First-principles data

According to WC, the Au1 Pd1 Sb2(10$\bar{1}$0) surface in P$\bar{3}$m1 (11.1 Å film) has a computed bandgap energy of 0.00 eV. At the hybrid DFT (HSE06) level, the As2 C2 Nb3 Ti1(11$\bar{2}$0) surface in P3m1 (4.9 Å film) shows a computed bandgap energy of 0.00 eV. At the HISS level, Ag1 Ca2 Cd1 in P4/mmm shows a computed bandgap energy of 0.00 eV. At the DFT (r2SCAN) level, the (001) surface of RbSb in P212121 (6.4 Å film) shows a computed bandgap energy of 1.09 eV. In experiments on bulk RbSb (P212121), the band gap is 0.88 eV. According to hybrid DFT (HSE06), the Bi1 Cs2 F6(111) surface in Fm$\bar{3}$m (16.1 Å film) has a computed bandgap energy of 0.00 eV. According to HSE12s, the As1 Cu1 Ga2 Te2(100) surface in I$\bar{4}$m2 (10.4 Å film) has a computed bandgap energy of 0.48 eV. At the HISS level, the O8 Pb2 Ti3(110) surface in C2/m (5.3 Å film) shows a computed bandgap energy of 4.80 eV. At the PBEsol+SOC level, the Al1 Co1 Rh1 Zn1(110) surface in F$\bar{4}$3m (4.1 Å film) shows a computed bandgap energy of 0.00 eV. According to vdW-DF3-opt2, Zn4Cd3InGa4 in I4mm has a computed bandgap energy of 0.00 eV. According to N12-SX, the B1 Cu1 Se2(010) surface in Pna2$_{1}$ (11.0 Å film) has a computed bandgap energy of 2.50 eV. At the HISS+SOC level, the (100) surface of K2NaSbO4 in I-4 (6.1 Å film) shows a computed bandgap energy of 5.38 eV. According to hybrid DFT (HSE06), the (001) surface of CaSn2Bi2 in Cmcm (9.2 Å film) has a computed bandgap energy of 0.00 eV. At the HISS+SOC level, the (100) surface of La2NiAl4Ge2 in I4/mmm (8.5 Å film) shows a computed bandgap energy of 0.00 eV. At the hybrid DFT (HSE06) level, the Au1 Fe2 Pd3(110) surface in P4/mmm (3.9 Å film) shows a computed bandgap energy of 0.00 eV. At the TASK level, B8 MgTe shows a computed bandgap energy of 2.64 eV. Experiment gives MgTe (F-43m) a band gap of 3.6 eV. At the hybrid DFT (HSE06) level, the Gd1 Rb1 Te4(100) surface in P4/nbm (13.5 Å film) shows a computed bandgap energy of 1.42 eV. At the DFT (LDA) level, the Cr1 Ru2 Zn1(110) surface in P4/mmm (8.1 Å film) shows a computed bandgap energy of 0.00 eV. According to DFT (PBEsol), the Al3 Pd1 Sc3 Si2(10$\bar{1}$0) surface in P$\bar{6}$2m (11.4 Å film) has a computed bandgap energy of 0.00 eV. According to hybrid DFT (HSE06), MgHg3S4 in P-43m has a computed bandgap energy of 1.37 eV. According to WC, the (010) surface of Cd4HgTe5 in Cm (9.2 Å film) has a computed bandgap energy of 1.36 eV. Experimentally, bulk Cd4HgTe5 (alloy, F-43m) has a band gap of 1.05 eV (300 K, optical transmission). At the HSEsol level, the (0001) surface of La2Pd6B in R-3m (15.4 Å film) shows a computed bandgap energy of 0.00 eV. At the hybrid DFT (HSE06) level, the Pb2 Se1 Sn2 Te3(010) surface in C2/m (11.1 Å film) shows a computed bandgap energy of 0.35 eV. At the hybrid DFT (HSE06) level, the Al3 Rh1(0001) surface in P6$_{3}$/mmc (3.9 Å film) shows a computed bandgap energy of 0.00 eV. At the hybrid DFT (HSE06) level, Ag1 Al2 Ti1 in P4mm shows a computed bandgap energy of 0.00 eV. At the HSEsol level, Ag5 Bi1 Pd6 in Cmmm shows a computed bandgap energy of 0.00 eV. According to r2SCAN+D3(BJ), 4H-CdBr$_{2}$ has a computed bandgap energy of 3.50 eV. In the lab, CdBr2 (R-3m) shows a band gap of 4.5 eV. According to HISS, the (100) surface of SrMg2Rh2 in P4/mbm (7.8 Å film) has a computed bandgap energy of 0.00 eV. According to HISS, the Na1 O4 S1(001) surface in P$\bar{1}$ (11.5 Å film) has a computed bandgap energy of 7.97 eV. According to TASK, Ac4 Cu4 O4 S3 Se1 in I4mm has a computed bandgap energy of 2.55 eV. According to PBEsol+SOC, the (101) surface of MnFeAl4 in P4/mmm (5.6 Å film) (remark: doubtful) has a computed bandgap energy of 0.00 eV. According to hybrid DFT (HSE06), the Ge3 Y2(001) surface in Immm (8.3 Å film) has a computed bandgap energy of 0.00 eV. According to PBEsol+DMFT, MnPd2Pt2Zn3 in Pmmm has a computed bandgap energy of 0.00 eV.